| crystal | symmetry | system | functional | volume [Å³/atom] | experiment |
|---|---|---|---|---|---|
| Cu2HfP2 | P-3m1 | - | DFT-r2SCAN | 15.2 | - |
| HfZrCuIn | I4/mmm | at 15 GPa | DFT-PBEsol | 16.9 | - |
| BaMg2P2 | I4/mmm | - | PET-OMat-S (machine-learned potential) | 24.3 | - |
| Pt2Cu3 | R-3m | +1.2% biaxial strain in the (0001) plane | SevenNet-l3i5 (machine-learned potential) | 13.8 | - |
| Mo2SSe2Te | Pm | biaxially strained by -1% in the (001) plane | HSE06+D3 | 20.4 | - |
| Sc3AlSi2 | Immm | - | vdW-DF3-opt2 | 18.6 | - |
| CdGeP2 chalcopyrite | - | biaxially strained by +0.5% in the (001) plane | PBE0 | 22.5 | unstrained CdGeP2 (I-42d): volume 22.15 Å³/atom (diffraction) |
| MgCd2S2Se | Imm2 | at 1 GPa | DFT-HSE06 | 25.2 | - |
| Hf3TaCN3 | Pmm2 | - | r2SCAN-L | 11.5 | - |
| rhombohedral graphite (C) | R-3m | - | DFT (LDA) | 8.6 | volume 8.74 Å³/atom (diffraction) |
| AgRhS2 | R-3m | - | SevenNet-l3i5 (machine-learned potential) | 20.0 | - |
| AgZn2AlS2O2 | Fmm2 | - | DFT-PBEsol | 15.6 | - |
| TiFeNiAl | F-43m | +4.5% biaxial strain in the (001) plane | DFT (LDA) | 12.3 | - |
| HfNbV4 | F-43m | - | MACE-MPA-0 (machine-learned potential) | 15.5 | - |
| HfSSe | P3m1 | at 6 GPa | PET-OMat-S+D3(BJ) (machine-learned potential) | 20.5 | - |
| VClBr3 | Pmn21 | at 4 GPa | SCAN+rVV10 | 25.8 | - |